1. La4S2TeSeH4 (C2/m, no. 12), (001) biaxial strain, ε = +2.4%: TPSSh calculated smallest direct gap 2.704 eV
2. Li2TeBr4I2 (I4/m, no. 87): r2SCAN calculated smallest direct gap 1.092 eV
3. La2SiO5 (lanthanum oxyorthosilicate) (I41/amd, no. 141): GW (G0W0 from PBEsol) calculated smallest direct gap 4.027 eV
4. Li3MoO3F3 (R3, no. 146), +2% (0001) biaxial strain, out-of-plane dimension fixed: DD-PBE0 calculated smallest direct gap 7.478 eV
5. Ag2CdTiTe4 (I-42m): revTPSS calculated smallest direct gap 0.770 eV
6. BeCd2Te3 (beryllium cadmium telluride) (P3m1, no. 156), (0001) biaxial strain, ε = +1.2%: HSE06 calculated smallest direct gap 1.924 eV
7. GaN (gallium nitride) (P42/mnm, no. 136), at a pressure of 12 GPa: GW (G0W0 from HSE06) calculated smallest direct gap 4.020 eV [experiment: GaN (wurtzite, P63mc) at ambient pressure: band gap = 3.5 eV]
8. In4Al2As3Bi3 (P3m1, no. 156), at the lattice parameters of In4Al2As3Sb3: HISS+SOC calculated smallest direct gap 0.159 eV
9. In3Al2Sb2As3 (R3m, no. 160): PBE0-1/3 calculated smallest direct gap 1.226 eV
10. Rb2InScS4 (rubidium indium scandium sulfide) (P2/m, no. 10), at the lattice parameters of Rb2YScS4: DD-RSH-CAM+SOC calculated smallest direct gap 3.136 eV
11. MgCd3SeSTe2 (Pm, no. 6): mBJ calculated smallest direct gap 1.861 eV
12. two-layer pseudowollastonite (calcium metasilicate) (C2/c, no. 15), (001) biaxial strain, ε = +2%: HSE06 calculated smallest direct gap 6.460 eV
13. ZrTi2HfO8 (zirconium titanium hafnium oxide) (Cmmm, no. 65), at the lattice parameters of ZrTi2GeO8: PBEsol0 calculated smallest direct gap 4.848 eV
14. rock-salt lead selenide (Fm-3m, no. 225): r2SCANh+SOC calculated smallest direct gap 0.318 eV [experiment: smallest direct gap = 0.29 eV (rocksalt, 300 K, direct)]
15. B7NP6 (I-4m2, no. 119), -1.2% strain applied along the [001] axis: AM05 calculated smallest direct gap 0.427 eV
16. AgBiOSe (P4/nmm, no. 129), +3% (110) biaxial strain, out-of-plane dimension fixed: r2SCAN calculated smallest direct gap 0.657 eV
17. Hg3MgSe4 (mercury magnesium selenide) (R3m, no. 160): CAM-B3LYP calculated smallest direct gap 2.815 eV
18. RaAl2H6 (radium aluminum hydride) (R3m, no. 160): HSE06 calculated smallest direct gap 2.772 eV
19. BaSr3S4 (barium strontium sulfide) (P4/mmm, no. 123): LDA calculated smallest direct gap 1.966 eV
20. AlN (aluminum nitride) (R3m, no. 160): PBEsol calculated smallest direct gap 4.046 eV [experiment: AlN (F-43m): smallest direct gap = 5.93 eV (film, spectroscopic ellipsometry)]
21. LiScC (lithium scandium carbide) (F-43m, no. 216): DD-RSH-CAM calculated smallest direct gap 1.658 eV
22. Y4Te3SeS3 (C2, no. 5): HSE06 calculated smallest direct gap 2.247 eV
23. AgLi2LaP2 (silver lithium lanthanum phosphide) (P-3m1, no. 164), -3% strain applied along the [0001] axis: HSE06 calculated smallest direct gap 0.916 eV, E(ε) − E(0) 6.419 meV atom⁻¹, stress along the uniaxial loading direction (positive for tension) -3.821 GPa
24. fergusonite lanthanum niobate (C2/c, no. 15): DD-PBE0 calculated smallest direct gap 5.957 eV [experiment: band gap = 4.35 eV (monoclinic fergusonite, powder, UV-vis diffuse reflectance)]
25. CsBrF2 (Pnnm, no. 58), (010) biaxial strain, ε = +1.5%: evGW0@r2SCAN calculated smallest direct gap 8.291 eV
26. hexagonal barium bromide, uniaxially strained by +3% along [1-100], zero transverse strain: GW (G0W0 from r2SCAN) calculated smallest direct gap 6.056 eV
27. Pb2MgSnTe4 (lead magnesium tin telluride) (R3m, no. 160): HSE06 calculated smallest direct gap 0.947 eV
28. Sc2SSe2 (Immm, no. 71), +3% (001) biaxial strain, out-of-plane dimension fixed: r2SCAN0 calculated smallest direct gap 3.148 eV
29. CaMg2As2 (P-3m1): DD-PBE0 calculated smallest direct gap 2.256 eV
30. H2InCl5 (P1, no. 1), at the lattice parameters of H2GaCl5: GW (G0W0 from r2SCAN) calculated smallest direct gap 6.461 eV
31. Y4Se3S3 (Pmc21, no. 26), at the lattice parameters of La4Se3S3: HSE06 (remark: doubtful: a control may not isolate what it is meant to, or may not be quite as described) calculated smallest direct gap 1.920 eV
32. Al2Si2O7 (C2/m, no. 12): DD-r2SCANH calculated smallest direct gap 9.290 eV